Compound	Space group	Method	Average volume per atom [A^3/atom]	measured
LiSiON	P3m1, trigonal	r²SCAN	9.4	-
CsLaIrO6	P312, trigonal	r²SCAN	20.9	-
VRe2	I4/mmm	GGA-PBE	14.3	-
YCoGa5	P4/mmm, tetragonal	GGA-PBE	17.5	-
GdCuZn2P3	P63/mmc	r²SCAN	18.9	-
MgGa2S4	I-4, tetragonal	vdW-DF3-opt2	22.0	MgGa2S4 (C2/c): volume 20.81 Å³/atom (diffraction)
La3Al	R-3m	r²SCAN	31.0	-
HgAl2Te4	I-4	HSE	32.9	-
Rb5Sn2I3	C2	r²SCAN+rVV10	47.9	-
CsAuTe	Pmma, orthorhombic	r²SCAN+rVV10	38.9	volume 39.55 Å³/atom (diffraction)
RbVO3	Pbcm, orthorhombic	r²SCAN	17.2	volume 17.18 Å³/atom (diffraction)
antifluorite Rb2Te	-	GGA-PBE	53.1	-
ScZr	P-6m2, hexagonal	GGA-PBE	23.8	-
Dy2CO	R-3m, rhombohedral	r²SCAN	15.2	-
CrRuSbO6	P42nm, tetragonal	r²SCAN+U	10.7	-
CsNaMn2As2	P4/nmm	r²SCAN+rVV10	24.2	-
CaO6	I-42d	r²SCAN	15.0	-
KNbN2	Fd-3m, cubic	GGA-PBE	21.9	-
CaNi3CoO8	C2/m, monoclinic	r²SCAN+U	11.5	-
Mg3Zr5Ni2Cd2	F-43m	r²SCAN	20.4	-
HfSe2S	Pnma, orthorhombic	r²SCAN+rVV10	22.3	-
K2OsTaO6	P63/mmc, hexagonal	r²SCAN	12.9	-
GeIrS	P21, monoclinic	r²SCAN	16.6	-
LiSc2SbO6	Pmn21, orthorhombic	GGA-PBEsol	11.6	-